DFT results

Al$_{3}$GaP$_{2}$As$_{2}$ (space group Pm), $\mathrm{Si_{As}}$ (next to 4 Al), with 25% silicon by PBEsol+D3 -> calculated largest spacing between adjacent energy levels near the Fermi level 0.660 eV, calculated energy separation between the highest filled and lowest empty states 0.000 eV
Sn$_{2}$GeSiO$_{8}$ (space group Imm2), $\mathrm{Al_{Sn}}$ (site 1 of 2), 1 out of 8 by PET-MAD-S 1.6 (machine-learned potential) -> ΔE$_{sub}$ -2.43 eV
NaNbO3 (space group R3c) by AM05 -> volume per atom 12.1 Å³ per atom; vs expt.: volume = 11.93 Å³/atom (84 K, diffraction)
hexagonal close-packed aluminum, (10$\bar{1}$0) surface, 12.4-Å-thick slab by EAM (force field) -> specific surface energy 0.69 J m-2; vs expt.: Al (Fm-3m): mean surface energy = 1.14 J/m² (in ultra high vacuum or helium)